First-principles data

formula & symmetry & case & theory & average volume per atom [Å³ per atom] & measured \\
\hline
cesium aluminate (CsAlO2) & Fd-3m & (001) plane strained biaxially by +1% & GGA-PBEsol & 16.9 & unstrained CsAlO2 (Fd-3m): volume 16.60 Å³/atom (diffraction) \\
EuNi2Al3 & Cmcm & - & PBE+U & 17.2 & - \\
CaF2-type nickel disilicide & - & P = 6 GPa & GGA-PBEsol & 12.6 & NiSi2 (Fm-3m) at ambient pressure: volume 13.17 Å³/atom (diffraction) \\
In5P3As2 & R3m & at 1.5 GPa & PW91 & 27.4 & - \\